Simulation summary

Calculations on CaAl2Si2-type BaCd2As2 in P-3m1 with DFT-PBE yield a mean atomic volume of 28.2 Å3/atom. As measured, BaTiO3 (Pm-3m) has a volume of 12.86 Å³/atom (diffraction). With SevenNet-0 (machine-learned potential), we obtain for cubic BaTiO3 in Pm-3m a mean atomic volume of 13.1 Å3/atom. With rigid-ion Morse (force field), we obtain for MgZn3O4 in P3m1 a mean atomic volume of 11.7 Å3/atom. Calculations on Hf2Ti2CN3 in R3m (+1% (0001) biaxial strain) with PET-OMat-S (machine-learned potential) yield a mean atomic volume of 11.0 Å3/atom. With rVV10, we obtain for BiPbAsI2 in P-6m2 a mean atomic volume of 45.2 Å3/atom. In experiments on unstrained BaNi2P2O8 (R-3), the volume is 11.98 Å³/atom (173 K, diffraction). Calculations on BaNi2P2O8 in R-3 (+1.5% (10-10) biaxial strain) with DFT-PBEsol yield a mean atomic volume of 12.0 Å3/atom. Calculations on NbZr2SiO8 in I-4 with SevenNet-0 (machine-learned potential) yield a mean atomic volume of 11.0 Å3/atom. Calculations on the ruthenium vanadium oxide RuV3O8 in Pmmm with DFT-PBEsol yield a mean atomic volume of 9.7 Å3/atom. With rev-vdW-DF2, we obtain for HfZrO4 in C2/c a mean atomic volume of 11.1 Å3/atom. Experiment gives PbZrO3 (Pbam) a volume of 14.25 Å³/atom (300 K, diffraction). Calculations on cubic PbZrO3 with DFT (LDA) yield a mean atomic volume of 13.9 Å3/atom. Calculations on intermetallic Au3Ag2In2Sn2 in Imm2 with SevenNet-0 (machine-learned potential) yield a mean atomic volume of 24.0 Å3/atom. When CuGaSe2 (I-42d) is measured, the volume is 21.76 Å³/atom (293 K, diffraction). Calculations on chalcopyrite CuGaSe2 with DFT-PBEsol yield a mean atomic volume of 21.7 Å3/atom. Calculations on zinc-blende AlP with LAK yield a mean atomic volume of 20.8 Å3/atom. Calculations on CuAu-ordered GaAs0.5P0.5 with PET-OMat-S+D3(BJ) (machine-learned potential) yield a mean atomic volume of 21.5 Å3/atom. Calculations on PbSnBr2I2 in R3m with DFT (LDA) yield a mean atomic volume of 35.0 Å3/atom. Calculations on ordered Cd0.5Zn0.5S in P3m1 with DFT-r2SCAN yield a mean atomic volume of 22.4 Å3/atom. Calculations on the iron cobalt selenide Fe5CoSe6 in P-3m1 with DFT-PBE yield a mean atomic volume of 15.9 Å3/atom. With DFT (LDA), we obtain for intermetallic CoAl3 in Pm-3m ([111] axis strained uniaxially by -2.4%) a mean atomic volume of 12.8 Å3/atom. With PBE+U, we obtain for Eu4PrGeSi2 in I4/mcm a mean atomic volume of 30.0 Å3/atom. With PET-OMAD-S (machine-learned potential), we obtain for GaVS4 in Cmcm (-0.8% biaxial strain in the (001) plane) a mean atomic volume of 20.2 Å3/atom. With DFT-PBEsol, we obtain for Hf2TiGeO8 in P2 ([001] axis strained uniaxially by +0.75%) a mean atomic volume of 12.5 Å3/atom. Calculations on the copper nickel fluoride CuNiF4 in Cmmm ([100] axis strained uniaxially by -1.5%) with DFT-PBE (remark: doubtful) yield a mean atomic volume of 11.6 Å3/atom. Calculations on Ga3AlN3P in P3m1 with PET-MAD-S 1.6 (machine-learned potential) yield a mean atomic volume of 13.0 Å3/atom. Calculations on intermetallic CoAg in P3m1 (-0.5% (0001) biaxial strain) with DFT-PBEsol yield a mean atomic volume of 13.6 Å3/atom. As measured, ThOs2 (Fd-3m) has a volume of 19.04 Å³/atom (diffraction). Calculations on C15 ThOs2 with DFT-r2SCAN yield a mean atomic volume of 19.0 Å3/atom. Calculations on ZrSiCSn in P3m1 with PET-MAD-S 1.6 (machine-learned potential) yield a mean atomic volume of 19.3 Å3/atom. In the lab, unstrained SiC (F-43m) shows a volume of 10.35 Å³/atom (diffraction). Calculations on β-SiC (-3% (111) biaxial strain) with GFN1-xTB (tight binding) yield a mean atomic volume of 10.7 Å3/atom. As measured, Sn (Fd-3m) has a volume of 34.19 Å³/atom (diffraction). With DFT-PBEsol, we obtain for α-Sn in Fd-3m a mean atomic volume of 35.0 Å3/atom. With DFT (LDA), we obtain for ordered NiSi0.25Ge0.75 in Pm a mean atomic volume of 12.5 Å3/atom. Calculations on intermetallic TaAl in Cmmm with DFT-PBE yield a mean atomic volume of 16.8 Å3/atom. With PET-OMAD-S (machine-learned potential), we obtain for the tungsten selenide WSe3 in P21/c a mean atomic volume of 22.1 Å3/atom. Calculations on intermetallic AlInMnNi in P4/mmm (+1% (001) biaxial strain) with DFT-PBEsol yield a mean atomic volume of 14.0 Å3/atom.